Simulation summary

According to PW91, a sheet of cadmium diiodide has a calculated bandgap of 2.47 eV.
At the DFT (LDA) level, Ga3AlP4 (Cm) shows a calculated bandgap of 1.32 eV.
According to HSEsol, CsLiCoF4 (P4/mmm) (remark: not the ground state) has a calculated bandgap of 0.00 eV.
At the HSE06@PBE level, Na2TaNbO6 (P4/mmm) shows a calculated bandgap of 3.59 eV.
According to r²SCAN+rVV10, Pb2ZrSnO6 (P4/mmm) has a calculated bandgap of 2.83 eV.
According to DFT-PBE, trigonal GaAl2N3 (gallium aluminum nitride) (P-3m1) (+2.4% equibiaxial strain in (0001), other strain components zero) has a calculated bandgap of 1.74 eV. Experimentally, GaAl2N3 (alloy, P63mc) has a band gap of 4.87 eV (film, optical transmittance and reflectance).
According to HSEsol, monoclinic BST 50/50 (Pm) (+2.4% (100) biaxial strain) has a calculated bandgap of 3.24 eV. Experimentally, Ba0.5Sr0.5TiO3 (alloy, Pm-3m) has an optical gap of 3.05 eV (film, spin-coated at 5500 rpm on Si(100), annealed 850 C, reflectance Tauc plot).
According to rSCAN, tetragonal CaHfAu2Sn4 intermetallic (P4/mmm) has a calculated bandgap of 0.00 eV.
According to PBE0@PBE, LaTaO4 (R-3m) has a calculated bandgap of 5.07 eV.
At the HSE06@PBE level, orthorhombic ordered Ga0.25Al0.75As (Amm2) (+2.4% equibiaxial strain in (100), other strain components zero) shows a calculated bandgap of 1.54 eV. In the lab, unstrained Ga0.25Al0.75As (alloy, F-43m) shows a band gap of 2.0 eV (300 K, indirect, Schottky barrier photoresponse).
At the PBE0 level, CdSnO3 (Pnma) shows a calculated bandgap of 3.29 eV. As measured, it has a band gap of 3.0 eV (powder).
At the GW (G₀W₀@PBEsol) level, CuPt-ordered InGaP2 (R3m) (+2% biaxial strain in the (0001) plane) shows a calculated bandgap of 0.87 eV. Measurements on unstrained InGaP2 (CuPt-ordered, R3m) find a band gap of 1.8 eV (298 K, spontaneously ordered sample, approximate value).
According to PBE+D3(BJ), tetragonal magnesium metastannate (P4mm) has a calculated bandgap of 1.29 eV. As measured, MgSnO3 (phase not stated) has an optical gap of 3.38 eV (film, direct allowed, spray-deposited from 1:1 Mg:Sn solution, annealed at 500 C, Tauc plot).
According to GFN1-xTB (tight binding), GeSi2N4 (Pm) (-0.75% biaxial strain in the (010) plane) has a calculated bandgap of 4.16 eV.
At the DFT-PBEsol level, ZrTa3C4 (C2/m) (+1% biaxial strain in the (001) plane) shows a calculated bandgap of 0.00 eV.
At the DFT-PBE level, tetragonal CaMn2Pb2 intermetallic (I4/mmm) (FM spin arrangement) shows a calculated bandgap of 0.00 eV.